Calculated properties

r2SCAN+rVV10 gives Be5Te4S (I-4m2) a bulk modulus B_0 of 66 GPa.
Meep, on r2SCAN with the gap of HSE06 predicts that Ca3Ag4I10 (P-1) (gap: HSE06, wavelength: 193, period: 100, width: 30, height: 150) has a wire-grid polarizer extinction ratio at 193 nm of 37.3 dB and a wire-grid polarizer transmittance at 193 nm of 28 %.
HSE06 gives Y3O2NS (P63/mmc) a calculated band gap E_g of 3.27 eV.
HSE06 gives Na2Co2GeO6 (C2/m) a calculated band gap E_g of 4.76 eV.
r2SCAN predicts that Ca2YNi (Cmcm) has a volume per atom of 31.0 Å³ per atom.
Experiment gives LaZn2 (Imma) a formation enthalpy of -101.1 kJ/mol (powder, 298 K, solution calorimetry in liquid tin). r2SCAN predicts that LaZn2 (P63/mmc) has a heat of formation of -0.35 eV/atom.
Boltzmann equation in r2SCAN+U predicts that CuBO2 (I-42d) (temperature: 300, grain: 20) has an average lattice thermal conductivity at 300 K from the Boltzmann transport equation with r2SCAN+U of 8.63 W/m-K, a lowest directional κ_L at 300 K (r2SCAN+U, phonon BTE) of 8.49 W/m-K, a r2SCAN+U Boltzmann-transport phonon thermal conductivity anisotropy factor (highest/lowest direction) at T = 300 K of 1.05, an average phonon linewidth-to-frequency ratio at 300 K from the Boltzmann transport equation with r2SCAN+U of 2.64 %, an off-diagonal share of the phonon thermal conductivity at 300 K in an r2SCAN+U BTE calculation of 6.02 % and an average κ_lat (r2SCAN+U, 300 K, grain size 20 nm) of 4.2 W/m-K.
r2SCAN, from the Fermi surface predicts that AgSb2As (P4mm) has an average plasma frequency of 5.93 eV.